Simulation summary

WC gives PdFe (R3̄m) (remark: not the ground state) a magnetization M of 0.00 μ_B/atom. When PdFe (alloy, Fm-3m) is measured, the saturation moment per atom is 1.685 μB (magnetic induction).